Computed values

Q: What does DFT (PBEsol) give for Y8O8STe3 (P4/mmm)?
A: The V/N is 18.1 Å3/atom.

Task: estimate the WC result for Ti2SrPbO6 (P4mm).
Answer: V/N 12.1 Å3/atom

Q: What does TPSS give for SrPd2Sb2 (I4/mmm) (at 8 GPa)?
A: The V/N is 21.8 Å3/atom.

Task: estimate the PW91 result for rock-salt SnTe (0.5 GPa).
Answer: V/N 32.3 Å3/atom
As measured, SnTe (Fm-3m) at ambient pressure has a volume of 31.45 Å³/atom (diffraction).

Q: What does CHGNet 0.3.0 (machine-learned potential) give for Ga2MgS2Se2 (C2) ((001)-plane biaxial strain: +2.25%)?
A: The V/N is 25.4 Å3/atom.

Q: What does PET-OMat-S (machine-learned potential) give for GaIn4PAs4 (R3m) (uniaxial strain ε = -2.4% along [0001])?
A: The V/N is 27.5 Å3/atom.

Q: What does rigid-ion Morse (force field) give for ordered Ge0.75Si0.25O2 (R-3) (uniaxial strain ε = +0.8% along [1-100])?
A: The V/N is 8.7 Å3/atom.

Task: estimate the MACE-MPA-0 (machine-learned potential) result for rock-salt NaF (Fm-3m) (2 GPa).
Answer: V/N 12.6 Å3/atom
As measured, NaF (Fm-3m) at ambient pressure has a volume of 12.44 Å³/atom (303 K, diffraction).

Q: What does SevenNet-0 (machine-learned potential) give for CaFe2O4 (Cmcm) (-1% uniaxial strain along [001])?
A: The V/N is 11.1 Å3/atom.

Q: What does r2SCAN meta-GGA give for wurtzite ZnS (P63mc) (+2.4% uniaxial strain along [11-20])?
A: The V/N is 19.6 Å3/atom.
Measurements on unstrained ZnS (P63mc) find a volume of 19.81 Å³/atom (diffraction).

Task: estimate the DFT (PBE) result for Zn5CdS6 (Cm) ((100)-plane biaxial strain: +0.8%).
Answer: V/N 21.3 Å3/atom

Task: estimate the rev-vdW-DF2 result for 3R-MoTe2 (R3m) (1 GPa).
Answer: V/N 25.1 Å3/atom
In experiments on MoTe2 (P63/mmc) at ambient pressure, the volume is 24.96 Å³/atom (diffraction).